Calculated properties

With DFT (PBEsol), we obtain for NbMoN2 (Pmm2) (-3.6% (001) biaxial strain) a lattice parameter a of 2.731 Å, a b of 2.782 Å, a lattice constant c of 5.119 Å, a ρ_calc of 9.261 g/cm3, a nearest-neighbor distance averaged over all atoms of 2.135 Å and a minimum first-shell distance around N of 2.128 Å.

With DFT (r2SCAN), we obtain for ordered Hf0.4Ti0.6N (Immm) a density of states N(E) averaged over approximately EF ± 0.2 eV of 0.350 states/eV per atom.

Calculations on ordered CuIn0.5Al0.5O2 (P-3m1) with DFT (PBEsol) (remark: doubtful) yield a static εr of 9.6.

With DFT (LDA), we obtain for LuF3 (P-3m1) (+3% shear, axes [1-100] and [11-20]) a calculated Eg (direct) of 6.570 eV.

Calculations on InN with DFT (PBE) (remark: without LO-TO splitting) yield an ω_max(Γ) of 541 cm^-1. Experimentally, InN (F-43m) has a highest zone-centre phonon of 457 cm⁻¹ (film, Raman scattering).

With SCAN, we obtain for Ba2TiPbO6 (P4/mmm) an effective mass of electrons of 0.29 m0.

Calculations on ordered In0.75Al0.25Bi (P3m1) with MACE-MPA-0+D3(BJ) (machine-learned potential) yield a lowest optical phonon frequency at Γ (imaginary shown as negative) of 17.41 cm^-1.

With rVV10, we obtain for SnI2 (R-3m) (constrained to the PbI2 lattice) a calculated band gap of 1.61 eV. Experiment gives unstrained SnI2 (C2/m) a band gap of 2.4 eV.

Calculations on La2MnAlO6 (P4/mmm) with DFT (PBEsol) yield a mean atomic volume of 11.1 A^3/atom.

Calculations on GeSi5 (P3m1) (P = 2 GPa) with GW (G0W0 from PBE) yield a calculated band gap of 0.92 eV.

Calculations on NbOCl3 (P42/mnm) with r²SCAN+D3(BJ) yield a lattice parameter a of 10.92 Å, a lattice constant c of 3.792 Å, a ρ_calc of 3.160 g/cm3, a nearest-neighbor distance averaged over all atoms of 2.186 Å, a minimum first-shell distance around Cl of 2.275 Å and a distance from Cl to its farthest first-shell neighbor of 2.562 Å. Experimentally, NbOCl3 (P42/mnm) has a = 10.87, c = 3.96 Å (tetragonal) and a density of 3.05 g/cm³.

Calculations on Fe2Co2Pd (I4mm) (+1.5% (100) biaxial strain) with PET-OMat-S (machine-learned potential) yield a mean atomic volume of 12.5 A^3/atom.

With DFT (LDA), we obtain for a two-dimensional (2D) nanosheet of LiCuBr2 (+1% in-plane uniaxial strain perpendicular to the shortest lattice vector, other dimensions fixed) (remark: doubtful: the reference from which the result counts may be unsound) a VBM depth below vacuum of 5.68 eV.

Calculations on ordered In0.5Ga0.5AlS3 (R3) with MACE-MPA-0 (machine-learned potential) yield a formation energy from the elements of -0.74 eV atom⁻¹.

With DFT (PBE), we obtain for SrCaCu2O4 (P4/mmm) (-3% biaxial strain in the (110) plane) a density of states N(E) averaged over approximately EF ± 0.2 eV of 0.177 states/eV per atom.

With DFT (PBE), we obtain for Sr2RuSnO6 (I4/m) (-1% (100) biaxial strain) (remark: not the ground state) a density of states N(E) averaged over approximately EF ± 0.2 eV of 0.400 states/eV per atom, a spin polarisation of the electronic states near the Fermi level of -99.82 %, a highest spin magnetic moment among all atomic sites of 1.410 Bohr magnetons, an elastic strain energy of 2.220 meV atom⁻¹ and an average of the two in-plane principal stresses (tension taken as positive) of -2.665 GPa.

With DFT (PBEsol), we obtain for SnO2 (P3221) a relative total energy (P6422 phase taken as zero) of -87.85 meV atom⁻¹.

With PET-OMAD-S (machine-learned potential), we obtain for ZrTi3N4 (P4/mmm) a mean atomic volume of 10.0 A^3/atom.

Calculations on Mo3NbSe8 (Pmm2) with SCAN (remark: doubtful) yield a density of states N(E) averaged over approximately EF ± 0.4 eV of 0.263 states/eV per atom.

With DFT (PBE), we obtain for Ge5SiN8 (I-4) (+6.75% shear strain between [100] and [001]) (remark: without LO-TO splitting) an ω_max(Γ) of 865 cm^-1.

With DFT (PBEsol), we obtain for ordered CrZr0.5Ti0.5N2 (Pmm2) (uniaxial [010] strain of +0.5%) a mean atomic volume of 9.6 A^3/atom.

With DFT (PBE), we obtain for Sc3YBN5 (R3m) a formation energy from the elements of -1.05 eV atom⁻¹.

Calculations on Rb2GeS3 (C2/m) (+1.5% (001) biaxial strain) with HSE06@PBE yield a calculated band gap of 3.34 eV.

With vdW-DF-C09, we obtain for L11 CoPt a mean atomic volume of 13.1 A^3/atom. In experiments on CoPt (P4/mmm), the volume is 13.34 Å³/atom (diffraction).

Calculations on Hf3ZrO8 (P1) (+1.5% biaxial strain in the (001) plane, other dimensions held) with PBE0@PBE yield a calculated Eg (direct) of 7.040 eV.

With MACE-MPA-0 (machine-learned potential), we obtain for Ga2AlPAs2 (C2) (+0.75% (001) biaxial strain) an elastic strain energy of 0.869 meV atom⁻¹ and an average of the two in-plane principal stresses (tension taken as positive) of 0.815 GPa.

With LDA+U, we obtain for GeOS (P4/nmm) a mean atomic volume of 13.1 A^3/atom.

Calculations on ordered In0.25Ga0.75P (R3m) with DFT (PBE) yield a hole eff. mass (directional harmonic avg.) of 0.227 m0.

Calculations on 1144-type RbCaFe4As4 (P4/mmm) with DFT (PBE) yield a mean atomic volume of 19.5 A^3/atom.

With HSE06@PBE, we obtain for Ga3Al4P2As5 (Cm) (-3% (010) biaxial strain, out-of-plane dimension fixed) a calculated Eg (direct) of 2.116 eV.

With DFT (PBE), we obtain for HfTi2SiO8 (Pmmm) (P = 2.5 GPa) an effective mass of electrons of 0.88 m0.

Calculations on Ba8NBi4F (C2/m) (uniaxial [001] strain of +0.5%) with AM05 yield an elastic strain energy of 0.167 meV atom⁻¹ and a stress along the uniaxial loading direction (positive for tension) of 0.274 GPa.